LiLa2FeO6 (space group P21/c, #14) / PBE / formation energy from the elements -2.51 eV per atom
NaLu2TaO6 (space group P21, #4) / r²SCAN+rVV10 / formation energy from the elements -3.43 eV per atom
BaCrIr5P2 (space group P4/mmm, #123) / r2SCAN / formation energy from the elements -0.64 eV per atom
NaBaVO4 (space group P21/c, #14) / r²SCAN+U / formation energy from the elements -2.76 eV per atom
Ti2Ta3Al2C3 (space group R-3m) / r2SCAN / formation energy from the elements -0.75 eV per atom
BaCeO3 (space group Pnma) / r2SCAN / formation energy from the elements -3.43 eV per atom [experiment: formation enthalpy -1690 kJ/mol, or -3.503 eV/atom (298.15 K, solution calorimetry in HCl + KI)]
Cs3AgI4 (space group P-421c, #114) / r²SCAN+rVV10 / formation energy from the elements -1.38 eV per atom
Na4CuMn5O10 (space group C2/m, #12) / r2SCAN / formation energy from the elements -1.92 eV per atom
Cr2VWO8 (space group Immm) / PBE+U / formation energy from the elements -2.32 eV per atom
MnCu6In (space group R-3m) / r2SCAN / formation energy from the elements 0.03 eV per atom
LaCuZnAs2 (space group P3m1, #156) / r2SCAN / formation energy from the elements -0.85 eV per atom
NiB2 (space group Pmmn, #59) / PBE / formation energy from the elements 0.02 eV per atom
K3Mo6O16 (space group Pmma, #51) / r2SCAN / formation energy from the elements -2.10 eV per atom
Cl4O3 (space group P-1, #2) / r²SCAN+D4 / formation energy from the elements 0.04 eV per atom
RbDy2CuSe4 (space group Cmcm) / PBE / formation energy from the elements -1.50 eV per atom
Sr2MnAlAsO3 (space group P4/nmm) / r2SCAN / formation energy from the elements -2.49 eV per atom
SbCl3·H2O (space group P21/m) / r²SCAN+D4 / formation energy from the elements -1.05 eV per atom
Ti(PO4)F (space group C2/c, #15) / r²SCAN+rVV10 / formation energy from the elements -2.99 eV per atom
PdAu2Bi3 (space group Cmcm, #63) / r2SCAN / formation energy from the elements -0.09 eV per atom
EuPt2 (space group Fd-3m, #227) / PBE / formation energy from the elements -0.98 eV per atom
MgNiP (space group Pnma, #62) / PBE / formation energy from the elements -0.61 eV per atom
ZnIn2S4 (space group R-3m, #166), NM calculation / r²SCAN+rVV10 / formation energy from the elements -0.73 eV per atom
Y3PbC (space group Pm-3m, #221) / PBE / formation energy from the elements -0.59 eV per atom
NaHF(BF4) (space group Cc, #9) / r2SCAN / formation energy from the elements -2.78 eV per atom